Within DFT (PBEsol), ErTlSe2 (R-3m) is found to have a net magnetic moment μ of 0.70 Bohr magnetons per atom. ReMoO6 (P4/mmm) (+0.8% isotropic strain within the (001) plane) was studied in DFT (PBEsol), where its strain along the (001) plane normal equals -0.129 %. ordered In0.5Al0.5N (P-6m2) (at 4 GPa) was studied in SCAN, where its computed VBM–CBM gap equals 1.17 eV. In the lab, In0.5Al0.5N (alloy, wurtzite, P63mc) shows an optical gap of 2.56 eV (film, sputtered on sapphire, degenerate n-type 10^20-10^21 cm-3, Burstein-Moss shifted). Li2YInO4 (I-4m2) was studied in DFT (PBEsol), where its hole effective mass (harmonic mean over directions) equals 0.850 m_e. Within DFT (PBEsol), CoNi2RhAl4 (Pmmm) is found to have a D(E) averaged from about 0.2 eV below to about 0.2 eV above EF of 0.512 states/eV per atom. A two-dimensional structure of SnO (-0.5% equibiaxial in-plane strain) was studied in HSE06 hybrid DFT, where its computed minimum vertical band gap equals 3.736 eV. Within TPSS, SiO2 (P6_222) (at 5 GPa) is found to have a computed VBM–CBM gap of 6.10 eV. In experiments on SiO2 (amorphous, fused silica) at ambient pressure, the band gap is 9.0 eV (298 K). GaAl2As3 (I-4m2) was studied in DFT (PBEsol), where its bulk modulus B equals 71 GPa. Within PW91, NbTi3O8 (Pmm2) (remark: doubtful: it includes the strain energy of another functional's geometry) is found to have a formation energy from the elements of -3.05 eV/atom. HgZnSe2 (P3m1) was studied in DFT (PBE), where its lowest optical phonon frequency at Γ (imaginary shown as negative) equals 24.31 cm⁻¹. Within HSE03, Cs3ClBr2 (P-6m2) is found to have a computed VBM–CBM gap of 5.23 eV. Within DFT (PBE), ordered Cd0.5Hg0.5Te (P-4m2) is found to have a bulk modulus B of 34 GPa. Within HSE06 hybrid DFT, ScNbO4 (P2_1) (at the lattice parameters of AlNbO4) is found to have a computed VBM–CBM gap of 4.38 eV. When unstrained ScNbO4 (monoclinic wolframite-type, P2/c) is measured, the band gap is 4.8 eV (powder, UV-vis diffuse reflectance). ordered GaAs0.8Sb0.2 (Cm) was studied in PET-OMat-S (machine-learned potential), where its formation energy from the elements equals -0.28 eV/atom. InTe (P-6m2) was studied in SevenNet-l3i5+D3(BJ) (machine-learned potential) (remark: without LO-TO splitting), where its highest optical phonon frequency at Γ equals 191 cm⁻¹. Within DFT-LDA, WMoSeSTe2 (P3m1) (-0.8% uniaxial strain along [11-20]) is found to have a computed VBM–CBM gap of 0.49 eV. Within DFT (PBE), AuMnSb (I-4m2) is found to have a mean atomic volume of 22.2 A^3/atom. In experiments on AuMnSb (F-43m), the volume is 21.58 Å³/atom (diffraction). Within DFT (PBEsol), CuPt-ordered InP0.5As0.5 (remark: doubtful) is found to have an elastic stiffness c44 of 24.97 GPa, a Poisson's ratio (Voigt–Reuss–Hill average) of 0.294, a theoretical Vickers hardness (Hv, empirical model) of 4.265 GPa, a longitudinal sound speed in the polycrystalline material of 4.319 km/s, a polycrystalline transverse sound velocity of 2.331 km/s and an elastic Debye temperature θD of 258.9 K. Li2NbBiO6 (R-3) (+2.25% isotropic strain within the (0001) plane) was studied in DFT (PBEsol), where its electron effective mass equals 0.72 m_e. Within MACE-MPA-0 (machine-learned potential), ordered Ge0.25Si0.75 (R3m) (+1.2% isotropic strain within the (0001) plane) is found to have a lowest optical phonon frequency at Γ (imaginary shown as negative) of 106.1 cm⁻¹. Within MEAM (force field), CoCu (R-3m) is found to have a modulus of rigidity (Hill average) of 67.06 GPa, an isotropic Young's modulus in the Voigt–Reuss–Hill (VRH) scheme of 180.7 GPa, an energy relative to the Cm phase of -8.10 meV/atom, a Poisson's ratio (Voigt–Reuss–Hill average) of 0.347, a longitudinal sound speed in the polycrystalline material of 5.720 km/s and a polycrystalline transverse sound velocity of 2.767 km/s. Within rSCAN, a two-dimensional structure of InSbSeTe2 is found to have a computed VBM–CBM gap of 0.75 eV. Within DFT (PBEsol), AlAs (Pa-3) is found to have a mean atomic volume of 20.9 A^3/atom. In experiments on AlAs (F-43m), the volume is 22.67 Å³/atom (diffraction). hcp Cu (P6_3/mmc) was studied in DFT (PBEsol), where its crystal density equals 9.217 g/cm^3, its average nearest-neighbor distance equals 2.520 Å, its cell parameter a equals 2.520 Å, its lattice parameter c equals 4.162 Å and its mean bond length between the Cu site and its 12 nearest neighbours equals 2.530 Å. As measured, Cu (cubic, Fm-3m) has a density of 8.92 g/cm³ (293 K).